First-principles data

BEEF-vdW run on intermetallic InSc2Ni (space group P4/mmm, No. 123) finished: calculated energy gap = 0.00 eV
r2SCAN meta-GGA run on Pb2Cd3S3Se2 (space group R3m, No. 160) finished: ΔEf = -0.63 eV per atom
DFT-LDA run on rubidium manganese iodide (Rb2MnI4) (space group I4/mmm, No. 139) (remark: not the ground state) finished: lowest ω_opt(Γ) (< 0 if imaginary) = 29.75 cm⁻¹
DFT (PBE) run on intermetallic ErMn4Fe2Sn6 (space group Cmm2, No. 35) finished: lattice parameter a = 5.436 angstrom, cell length b = 9.456 angstrom, c = 8.972 angstrom
mBEEF run on Ba3RhC3N3 (space group P63/m), +1.6% uniaxial strain along [11-20] finished: calculated minimum direct band gap = 1.134 eV
LDA+SOC run on CsKCa2Bi2 (space group P4mm) finished: volume per atom = 39.7 A^3/atom
HSE06 hybrid DFT run on intermetallic CaAg6Sn2 (space group P4/mmm, No. 123), at the lattice parameters of SrAg6Sn2 finished: density of states N(E) averaged over approximately EF ± 0.2 eV = 0.255 states/eV per atom
r²SCAN-L run on intermetallic WCu2Zn (space group P4/mmm, No. 123) finished: ΔEf = 0.14 eV per atom
DFT-LDA run on V2Sn2S3Se5 (space group P3m1, No. 156), ferromagnetic (10-10) planes stacked antiferromagnetically finished: density of states N(E) averaged over approximately EF ± 0.4 eV = 0.588 states/eV per atom, maximum spin magnetic moment on a single atom = 1.101 Bohr magnetons
DFT-LDA run on AuS2Cl (space group C2221, No. 20), +1% uniaxial deformation along [100] finished: reciprocal of the direction-averaged inverse hole effective mass = 1.415 m₀, median optical transition energy E_med = 2.237 eV, ΔE vs. the undeformed cell = 0.699 meV atom⁻¹, σ (uniaxial, tension positive) = 1.042 GPa
rVV10 run on C8H18As2O4 (space group C2/m, No. 12) finished: calculated minimum direct band gap = 4.148 eV
DFT (PBEsol) run on Tl2TeO4 (space group I4/mmm, No. 139) finished: volume per atom = 16.1 A^3/atom
DFT (PBEsol) run on gallium aluminum nitride (Ga3AlN4) (space group P3m1, No. 156), -1.6% uniaxial deformation along [0001] finished: volume per atom = 11.0 A^3/atom
r2SCAN meta-GGA run on scandium indium sulfide (Sc2InS) (space group P63/mmc, No. 194) finished: volume per atom = 21.0 A^3/atom
rVV10 run on C26H10N4O4 (space group P-1, No. 2) finished: calculated minimum direct band gap = 0.489 eV
LAK run on SrAu2 (space group P6/mmm) finished: volume per atom = 27.2 A^3/atom [measured: SrAu2 (Imma): volume 24.15 Å³/atom (diffraction)]
PET-OMat-S+D3(BJ) (machine-learned potential) run on orthorhombic strontium stannate (space group Pnma, No. 62), shear strain of +5.4% between the [001] and [010] directions finished: ΔE vs. the undeformed cell = 9.512 meV atom⁻¹, shear stress σs = 4.170 GPa
DFT (PBEsol) run on rubidium cobalt hydride (Rb3CoH6) (space group Fm-3m, No. 225), under biaxial strain of +1.2% in the (111) plane finished: median optical transition energy E_med = 6.098 eV, ΔE vs. the undeformed cell = 0.480 meV atom⁻¹, average of the two in-plane principal stresses (tension taken as positive) = 0.562 GPa
HSE06 hybrid DFT run on lead cadmium sulfide (Pb2CdS3) (space group Immm, No. 71) finished: calculated energy gap = 1.09 eV
r2SCAN meta-GGA run on Zn3CdIr4Rh4Al4 (space group P-43m, No. 215) finished: ρ = 12.02 g cm⁻³, mean nearest-neighbour distance = 2.588 angstrom, lattice parameter a = 6.043 angstrom, average distance from the Zn site to its 8 nearest neighbors = 2.598 angstrom
DFT-LDA run on intermetallic Hf4Fe3Pt (space group Pmmm, No. 47) (remark: doubtful: it includes the strain energy of another functional's geometry) finished: ΔEf = -0.53 eV per atom
GW (G0W0@HSE06) run on NaGaCl3Br (space group Cm), -1.2% uniaxial strain along [010] finished: calculated energy gap = 7.26 eV
r2SCAN meta-GGA run on barium ruthenium iron selenide (Ba2RuFeSe6) (space group Fm-3m, No. 225) finished: net magnetization = 0.76 μB per atom
DFT (PBEsol) run on potassium cadmium germanide (K2CdGe) (space group Cmcm, No. 63) finished: incompressibility = 17 GPa